Computed values

When HfFe₆Ga₆ (Immm, no. 71) is calculated with r2SCAN, the cell volume per atom is 14 Å3/atom.

We ran PBE0 on Sr₂₄Ca₇MnO₃₂ (R3m, no. 160) and found that its cell volume per atom is 16 Å3/atom.

When PdV₂O₆ (P-1, no. 2) is calculated with r²SCAN+U, the cell volume per atom is 12 Å3/atom.

We ran HSE06 on NaNbO2 (P63/mmc) and found that its cell volume per atom is 11 Å3/atom. Measurements on NaNbO2 (P63/mmc) find a volume of 11.01 Å³/atom (diffraction).

When As₂TeSe₂ (C2/m, no. 12) is calculated with r2SCAN, the cell volume per atom is 28 Å3/atom.

We ran r2SCAN on Sr₃FeTiO₇ (I4mm, no. 107) and found that its cell volume per atom is 13 Å3/atom.

When BaLaCuO2(BO3) (P4bm) is calculated with r2SCAN, the cell volume per atom is 13 Å3/atom. In experiments on it, the volume is 12.96 Å³/atom (diffraction).

We ran r²SCAN+rVV10 on Er₂InSe (Cmcm, no. 63) and found that its cell volume per atom is 25 Å3/atom.

We ran r²SCANh on Ga₃O₃(AsO₄) (R3m, no. 160) (no spin) and found that its cell volume per atom is 11 Å3/atom.

We ran r2SCAN on PdAuPb (Cmcm, no. 63) and found that its cell volume per atom is 20 Å3/atom.

When Hf₁₁N₁₂ (P-1, no. 2) is calculated with r2SCAN, the cell volume per atom is 12 Å3/atom.

When Bi₂O₂Se (I4/mmm, no. 139) is calculated with r²SCAN+rVV10, the cell volume per atom is 18 Å3/atom. Measurements on it find a volume of 18.49 Å³/atom (diffraction).

When Hg2Mo2O7 (P-1) is calculated with HSE06, the cell volume per atom is 16 Å3/atom.

When Zn3Al2S6 (R3) is calculated with HSE06, the cell volume per atom is 21 Å3/atom.

When Ta₄₀Ge₂₄C (Imm2, no. 44) (no spin) is calculated with r2SCAN, the cell volume per atom is 16 Å3/atom.

We ran r²SCAN+rVV10 on Ac₄AsTe₃ (Cmmm, no. 65) and found that its cell volume per atom is 36 Å3/atom.

We ran HSE06+D3 on CrW₇S₁₆ (P-6m2, no. 187) and found that its cell volume per atom is 17 Å3/atom.

We ran HSE06 on Mg₃WO₆ (P2₁/c, no. 14) and found that its cell volume per atom is 10 Å3/atom.

We ran r²SCAN+rVV10 on NiTe (R-3m, no. 166) and found that its cell volume per atom is 20 Å3/atom. Experimentally, NiTe (P63/mmc) has a volume of 18.45 Å³/atom (diffraction).

When Mg₃Au₂In (Pmc2₁, no. 26) is calculated with r2SCAN, the cell volume per atom is 20 Å3/atom.

We ran r2SCAN on Ba₂Ga₃Ge (Fmmm, no. 69) and found that its cell volume per atom is 28 Å3/atom.

We ran r²SCAN+rVV10 on Y3GeS2 (P-3m1) and found that its cell volume per atom is 23 Å3/atom.

When NiIr₁₄ (P4₂/mnm, no. 136) is calculated with r2SCAN, the cell volume per atom is 14 Å3/atom.

We ran r2SCAN on LiCuMnO4 (Imma) and found that its cell volume per atom is 10 Å3/atom.

We ran r²SCAN+rVV10 on Ag₂CdSiTeSe₃ (Cm, no. 8) and found that its cell volume per atom is 27 Å3/atom.

When RhPd₅ (P-3m1, no. 164) is calculated with r²SCAN+rVV10, the cell volume per atom is 15 Å3/atom.

When CrIn₃₁Sn₁₆Se₁₆ (P2, no. 3) is calculated with r²SCAN+rVV10, the cell volume per atom is 32 Å3/atom.

When HfIrGe (Pnma, no. 62) is calculated with PBEsol, the cell volume per atom is 16 Å3/atom.

We ran r2SCAN on Sr2ZnUO6 (P21/c) and found that its cell volume per atom is 14 Å3/atom.

We ran HSE06 on AgCd₂GaS₄ (I-42m, no. 121) and found that its cell volume per atom is 24 Å3/atom. As measured, AgCd2GaS4 (Pmn21) has a volume of 23.30 Å³/atom (293 K, diffraction).

We ran r²SCAN+rVV10 on SmTaB4 (Pbam) and found that its cell volume per atom is 11 Å3/atom.

When CoSc₈Al₇F₄₈ (R-3, no. 148) is calculated with PBE0, the cell volume per atom is 14 Å3/atom.